formula & space group & system & observed & theory & remark & result \\
\hline
RuCo2Ni2Si10 & R3m & - & - & PET-OMat-S (machine-learned potential) & without LO-TO splitting & highest optical phonon frequency at Γ 386 cm-1 \\
MgCdHgSe$_{3}$ & P3m1 & - & - & HSE06@PBE & - & calculated bandgap 1.05 eV \\
NaI & P6$_{3}$/mmc & - & NaI (NaCl type, Fm-3m): static permittivity = 7.28 & PBE+D3(BJ) & - & static dielectric constant 5.1 \\
Ni4InBi & P-6m2 & at 8 GPa & - & PET-OMat-S (machine-learned potential) & - & atomic volume 13.9 Å³/atom \\
ZnV2O6 & C2 & +2.25% biaxial strain in the (001) plane & - & PBEsol & doubtful & atomic volume 13.8 Å³/atom \\
Mn$_{3}$PtN & R-3m & (10-10)-plane biaxial strain: +2% & - & PBEsol & - & unit cell dimension a 5.299 angstrom; c 6.686 angstrom; mass density 11.18 g cm⁻³; ⟨d$_{NN}$⟩ 2.048 angstrom; smallest first-neighbour distance of platinum 2.650 angstrom; longest Pt–neighbour distance in the first coordination sphere 2.750 angstrom \\
monoclinic ZrO2 & P21/c & +0.75% biaxial strain in the (001) plane & unstrained ZrO2 (P21/c): volume = 11.73 Å³/atom (298 K, diffraction) & MACE-MPA-0 (machine-learned potential) & - & atomic volume 12.4 Å³/atom \\
SnGe & P6$_{3}$mc & -1.2% axial strain in the [0001] direction & - & PBEsol & without LO-TO splitting & highest optical phonon frequency at Γ 234 cm-1 \\
TaNbMo$_{2}$Al$_{12}$ & Pmmm & -3.6% axial strain in the [100] direction & - & PBEsol & - & DOS within ~0.4 eV of E$_{F}$ 0.350 states/eV per atom; energy difference ΔE with respect to the unstrained lattice 8.756 meV atom⁻¹; uniaxial stress (tension positive) -5.161 GPa \\
orthorhombic BaTiO$_{3}$ & - & (001)-plane biaxial strain: +1.2% & - & LDA & - & longest Ti–neighbour distance in the first coordination sphere 2.101 angstrom; strain perpendicular to the (001) plane -0.612 % \\
SnSiO$_{4}$ & Cmmm & strained +6.75% in shear between [001] and [010] & - & r2SCAN & without LO-TO splitting & highest optical phonon frequency at Γ 860 cm-1 \\
Li4NaF5 & I4/mmm & +1.12% shear strain between [001] and [100] & - & PBEsol & doubtful & hole effective mass m$_{h}$* harmonically averaged over directions 2.249 mₑ \\